Computed values

With r2SCAN meta-GGA, we obtain for Ni4GeSi3 in Pm a density of states within about 0.2 eV of the Fermi level of 0.284 states/eV per atom.
With DFT (PBE), we obtain for ZrCo2 in No. 227 a density of states within about 0.2 eV of the Fermi level of 1.233 states/eV per atom.
Calculations on α-nickel(II) sulfide in No. 194 with DFT (PBE) yield a density of states within about 0.2 eV of the Fermi level of 0.626 states/eV per atom and a mean Fermi velocity of 3.529 10⁵ m/s.
Calculations on CoPt2NiSi4 in No. 6 (+2% [001] uniaxial strain, lateral dimensions fixed) with DFT (PBEsol) yield a density of states within about 0.2 eV of the Fermi level of 0.266 states/eV per atom, an energy relative to the unstrained cell of 4.763 meV/atom and a uniaxial stress, positive in tension of 5.800 GPa.
With r2SCAN meta-GGA, we obtain for Ag6InSi in No. 123 a density of states within about 0.2 eV of the Fermi level of 0.269 states/eV per atom.
Calculations on InAu2Sb in P-6m2 (on the lattice of InCu2Sb) with revPBE yield a density of states within about 0.2 eV of the Fermi level of 0.275 states/eV per atom and a mean Fermi velocity of 9.971 10⁵ m/s.
Calculations on Li2IrIn in No. 216 with rev-vdW-DF2 yield a density of states within about 0.2 eV of the Fermi level of 0.322 states/eV per atom and a mean Fermi velocity of 7.721 10⁵ m/s.
Calculations on Si4C3Ge in No. 25 (at 8 GPa) with rev-vdW-DF2 yield a density of states within about 0.2 eV of the Fermi level of 0.143 states/eV per atom.
Calculations on Y2RhZn in No. 123 with DFT (PBE) (remark: doubtful) yield a density of states within about 0.2 eV of the Fermi level of 0.720 states/eV per atom and a mean Fermi velocity of 4.121 10⁵ m/s.
Calculations on TaGe in F-43m with WC yield a density of states within about 0.2 eV of the Fermi level of 0.818 states/eV per atom and a mean Fermi velocity of 3.849 10⁵ m/s.
With DFT (PBEsol), we obtain for CuGa2SiN4 in No. 187 a density of states within about 0.2 eV of the Fermi level of 0.178 states/eV per atom.
Calculations on VGe2 (vanadium digermanide) in No. 181 (in the VSi2 lattice) with DFT (PBE) yield a density of states within about 0.2 eV of the Fermi level of 0.597 states/eV per atom.
With DFT-LDA, we obtain for Bi2TiAlO6 in I4/m (remark: doubtful) a density of states within about 0.2 eV of the Fermi level of 0.333 states/eV per atom.
With SCAN, we obtain for Sr2FeTaO6 in No. 123 a density of states within about 0.2 eV of the Fermi level of 0.145 states/eV per atom, a spin polarisation near the Fermi level of -66.91 % and a largest spin moment on one atom of 3.999 μB.
Calculations on a sheet of CdCu3O4 with RPBE yield a density of states within about 0.2 eV of the Fermi level of 0.335 states/eV per atom.
Calculations on gamma′-trinickel aluminide with DFT (PBE) yield a density of states within about 0.2 eV of the Fermi level of 0.873 states/eV per atom, a mean Fermi velocity of 2.405 10⁵ m/s, a spin polarisation near the Fermi level of -46.28 %, a shear modulus (Hill average) of 85.65 GPa, a Young's modulus (Hill average) of 221.8 GPa and an elastic constant C11 of 241.9 GPa. Experimentally, Ni3Al (Pm-3m) has a shear modulus of 77.3 GPa (L1_2), a Young's modulus of 203.1 GPa (L1_2) and a C11 of 223 GPa (L1_2, single crystal, 298 K).
Calculations on bcc tantalum with DFT (PBE) yield a density of states within about 0.2 eV of the Fermi level of 1.307 states/eV per atom and a mean Fermi velocity of 6.121 10⁵ m/s.
Calculations on PtAuHg2Ge2 in No. 166 with DFT (PBE) yield a density of states within about 0.2 eV of the Fermi level of 0.433 states/eV per atom.
Calculations on Cd2CuO3 in No. 71 (biaxial ε∥ = -0.5%, (100) plane) with DFT (PBE) yield a density of states within about 0.2 eV of the Fermi level of 0.136 states/eV per atom.
With r2SCAN+SOC, we obtain for Zr3Mo3Bi2 in R32 (-3% biaxial strain in the (0001) plane) (remark: doubtful) a density of states within about 0.2 eV of the Fermi level of 0.495 states/eV per atom.
With r2SCAN meta-GGA, we obtain for NiCdCuAl in F-43m a density of states within about 0.2 eV of the Fermi level of 0.377 states/eV per atom and a mean Fermi velocity of 8.685 10⁵ m/s.
Calculations on TiAl (titanium aluminide) in No. 187 (at 8 GPa) with RPBE yield a density of states within about 0.2 eV of the Fermi level of 1.219 states/eV per atom and a mean Fermi velocity of 2.991 10⁵ m/s.
With r2SCAN+rVV10, we obtain for WC-type niobium nitride (+2.25% [0001]/[1-100] shear strain) a density of states within about 0.2 eV of the Fermi level of 0.085 states/eV per atom, an energy relative to the unstrained cell of 3.962 meV/atom and a shear stress of 5.116 GPa.
Calculations on Nb2CN in No. 129 with DFT (PBEsol) yield a density of states within about 0.2 eV of the Fermi level of 0.429 states/eV per atom.
With DFT-LDA, we obtain for hexagonal diamond tin a density of states within about 0.2 eV of the Fermi level of 0.031 states/eV per atom, a shear modulus (Hill average) of 27.84 GPa, a Young's modulus (Hill average) of 69.51 GPa, an elastic constant C11 of 86.64 GPa, an elastic constant C12 of 29.44 GPa and an elastic constant C13 of 20.16 GPa. As measured, Sn (β, I41/amd) has a shear modulus of 18.4 GPa (293 K) and a Young's modulus of 49.9 GPa (293 K).
With DFT-LDA, we obtain for O3-sodium nickel oxide in No. 166 a density of states within about 0.2 eV of the Fermi level of 0.561 states/eV per atom, a mean Fermi velocity of 1.396 10⁵ m/s, a spin polarisation near the Fermi level of 99.05 % and a largest spin moment on one atom of 0.704 μB. As measured, NaNiO2 (monoclinic Jahn-Teller distorted layered structure, C2/m) has an ordered moment of 1 μB (powder, for Ni, neutron diffraction).
Calculations on MnFe2 in No. 164 (biaxial ε∥ = -0.75%, (0001) plane) with DFT-LDA yield a density of states within about 0.2 eV of the Fermi level of 1.475 states/eV per atom, a mean Fermi velocity of 2.508 10⁵ m/s, a spin polarisation near the Fermi level of 42.72 % and a largest spin moment on one atom of 1.939 μB.
With r2SCAN meta-GGA, we obtain for a sheet of Ga2Te2S (in the In2Te2S lattice) (remark: doubtful) a density of states within about 0.2 eV of the Fermi level of 0.354 states/eV per atom.
With r2SCAN meta-GGA, we obtain for NbWS2Se2 in No. 187 (biaxial ε∥ = +1%, (0001) plane) a density of states within about 0.2 eV of the Fermi level of 0.426 states/eV per atom.
With DFT (PBE), we obtain for MnAl (manganese aluminum) in No. 221 a density of states within about 0.2 eV of the Fermi level of 0.978 states/eV per atom, a mean Fermi velocity of 2.833 10⁵ m/s, a spin polarisation near the Fermi level of -83.39 % and a largest spin moment on one atom of 1.811 μB. Experimentally, MnAl (τ, P4/mmm) has an ordered moment of 1.94 μB (for Mn).
With DFT (PBEsol), we obtain for W in Im-3m a density of states within about 0.2 eV of the Fermi level of 0.456 states/eV per atom, a mean Fermi velocity of 8.199 10⁵ m/s, a shear modulus (Hill average) of 155.6 GPa, a Young's modulus (Hill average) of 402.2 GPa, an elastic constant C11 of 544.5 GPa and an elastic constant C12 of 213.0 GPa. Experiment gives it a shear modulus of 150 GPa, a Young's modulus of 407 GPa (bcc, 293 K), a C11 of 523 GPa (bcc, single crystal, 298 K) and a C12 of 204.53 GPa (bcc, single crystal, 300 K).
With DFT (PBEsol), we obtain for rock-salt lanthanum monosulfide in No. 225 a density of states within about 0.2 eV of the Fermi level of 0.468 states/eV per atom, a mean Fermi velocity of 8.625 10⁵ m/s, a shear modulus (Hill average) of 39.92 GPa, a Young's modulus (Hill average) of 104.5 GPa, an elastic constant C11 of 221.5 GPa and an elastic constant C12 of 26.00 GPa.